Computed values

When an atomically thin sheet of HfZrSnSe6 (hafnium zirconium tin selenide) (Cm, #8) (2 monolayers) is calculated with PBE+D3(BJ), the cleaving energy is 0.40 J m-2.

We ran DFT-PBE on a neutral Sc interstitial in CdScInO4 (R3m) (28-atom cell) and found that its calculated widest band gap in the vicinity of the Fermi level is 1.487 eV and its calculated energy gap between occupied and unoccupied states is 0.000 eV.

We ran MACE-MPA-0 (machine-learned potential) on neutral antisite Li on the Ag sublattice (Li_Ag) in Li2AuAgCd4 intermetallic (R3m, #160) (vs. pure elements, 32 atoms/cell) and found that its defect formation energy is -0.62 eV.

When Nb substituting for Ti in TiW2 (P-3m1) (1 in 9) is calculated with DFT-PBEsol, the cell parameter a is 4.438 angstrom, the c-axis lattice parameter is 2.749 angstrom, the average bond length at the dopant site (8 nearest neighbors) is 2.736 angstrom and the ΔV_atom/V_atom is 0.363 %.

When the (11-20) surface of NbVC (P3m1) (7.5 Å film) is calculated with WC, the density of electronic states g(E) within roughly 0.2 eV on either side of the Fermi level is 0.756 states/eV per atom.

When InAlO3 (indium aluminum oxide) (R3c, #161) is calculated with DFT-r2SCAN, the hole conductivity effective mass (directional harmonic mean) is 2.757 m₀ and the largest normal-mode wavenumber at the simulation cell's Brillouin-zone center is 698.3 cm^-1.

When an atomically thin sheet of alpha-AgF2 (Pbca, #61) (1L nanosheet) is calculated with DFT-r2SCAN (remark: doubtful: it includes the strain energy of another functional's geometry), the heat of formation is -1.20 eV per atom.

When PtPI (P3m1) is calculated with PBE+D3(BJ), the heat of formation is -0.21 eV per atom.

We ran DFT-r2SCAN on YSc2N3 (yttrium scandium nitride) (Immm, #71) and found that its incompressibility is 194 GPa.

We ran RPBE on the (11-20) surface of SnGe3 (R3m) (10.6 Å film, hydrogen-capped) and found that its ionization potential is 4.38 eV.

We ran rev-vdW-DF2 on an atomically thin sheet of BiBr3 (bismuth bromide) (C2/m, #12) (2 monolayers) and found that its conduction-band effective mass is 0.47 m₀.

We ran BLYP on the ordered Cs0.6K0.4Cl(110) surface (P4/mmm, #123) (film thickness 5.7 Å) (remark: doubtful: it includes the strain energy of another functional's geometry) and found that its E_surf is 0.12 J m-2.

When N-site Cl (Cl_N) (next to 4 Hf and 2 Zr) in ordered Hf0.5Zr0.5N (P-1, #2) (on 1 of 16 sublattice sites) is calculated with DFT-PBE, the cell parameter a is 3.266 angstrom, the length of lattice vector b is 5.650 angstrom, the c-axis lattice parameter is 5.671 angstrom, the average bond length at the dopant site (6 nearest neighbors) is 2.547 angstrom and the ΔV_atom/V_atom is 3.192 %.

When a neutral vacancy on the F sublattice (V_F) (next to 1 Zn) in Rb2CaZnF6 (rubidium calcium zinc fluoride) (P4/mmm, #123) (vs. pure elements, 30 atoms/cell) is calculated with DFT-PBEsol, the defect formation energy is 5.59 eV.

We ran DFT-PBEsol on the WC-type MoN(11-20) surface (film thickness 5.7 Å) and found that its density of electronic states g(E) within roughly 0.2 eV on either side of the Fermi level is 0.453 states/eV per atom.

We ran DFT-HSE06 on neutral antisite I on the Cl sublattice (I_Cl) in ordered LiCl0.5I0.5 (R-3m, #166) (simulation box of 28 atoms) and found that its calculated widest band gap in the vicinity of the Fermi level is 4.563 eV and its calculated energy gap between occupied and unoccupied states is 4.563 eV.

When tetragonal H2LiN is calculated with HSEsol, the calculated widest band gap in the vicinity of the Fermi level is 4.760 eV and the calculated energy gap between occupied and unoccupied states is 4.760 eV.

We ran optB88-vdW on a sheet of FeCoO4 (P2/m) (1 layer) and found that its density of electronic states g(E) within roughly 0.2 eV on either side of the Fermi level is 0.607 states/eV per atom, its spin polarization P close to the Fermi level is -87.25 % and its largest atomic spin magnetic moment is 2.037 μ_B.

When the (10-10) surface plane of ZrTi2N3 (zirconium titanium nitride) (P-3m1, #164) (film thickness 10.6 Å) is calculated with PET-OMAD-S (machine-learned potential), the E_surf is 2.95 J m-2.

We ran GFN1-xTB (tight binding) on Ge2Sn3Si3 (R3m) and found that its polycrystalline shear modulus in the Voigt-Reuss-Hill approximation is 23.45 GPa, its E_Hill is 62.64 GPa, its C11 is 94.47 GPa, its C12 is 49.20 GPa, its C13 is 42.40 GPa and its C33 is 114.6 GPa.

We ran PBE+D3 on a neutral vacancy on the Ge sublattice (V_Ge) (site 2 of 2) in ordered Sn0.25Ge0.5Si0.25O2 (P2, #3) (simulation box of 24 atoms) and found that its net spin magnetic moment per cell is 4 μ_B and its largest atomic spin magnetic moment is 0.740 μ_B.

We ran EAM (force field) on WMo2 intermetallic (Cmmm, #65) and found that its V/N is 15.8 Å3/atom.

We ran HSE06@PBE on the (100) surface of InAl2P3 (I-4m2) (4.0 Å film) and found that its calculated smallest direct gap is 2.828 eV.

When Se2Sn (P-3m1) is measured, the volume is 25.74 Å³/atom (diffraction). When 1T-Se2Sn is calculated with PBE+D3, the V/N is 26.9 Å3/atom.

When a neutral native Y interstitial (Y_i) in YAlO3 (yttrium aluminum oxide) (R32, #155) (vs. pure elements, 40 atoms/cell) is calculated with PET-OMat-S (machine-learned potential), the defect formation energy is 2.49 eV.

When a (110) film of In2TeSe (about 9 Å thick ({100} on the underlying cubic axes), with La for the outermost In) is calculated with DFT-PBE (remark: doubtful: the k-mesh, or the interpolation on it, may be too coarse), the work function φ is 3.66 eV.

Experiment gives bulk KBiS2 (alloy, Fm-3m) a band gap of 1.23 eV (diffuse reflectance). We ran DFT-PBEsol on the (11-20) surface of KBiS2 (R-3m) (10.2 Å film) and found that its calculated smallest direct gap is 1.165 eV.

When CNTiW (P3m1, #156) is calculated with MACE-MPA-0 (machine-learned potential), the V/N is 10.1 Å3/atom.

When the BaCClNS(010) surface (P21/m, #11) (film thickness 9.2 Å) is calculated with PET-OMAD-S+D3(BJ) (machine-learned potential), the E_surf is 0.44 J m-2.

When TaP (tantalum phosphide) (I41md, #109) is calculated with r2SCAN+D3(BJ), the V/N is 15.5 Å3/atom.

When the chalcopyrite CuGaSe2(110) surface (film thickness 6.0 Å) is calculated with CHGNet 0.3.0 (machine-learned potential), the E_surf is 0.22 J m-2.

We ran DFT-PBEsol on ordered Hg0.5Zn0.5S (P3m1, #156) and found that its heat of formation is -0.49 eV per atom.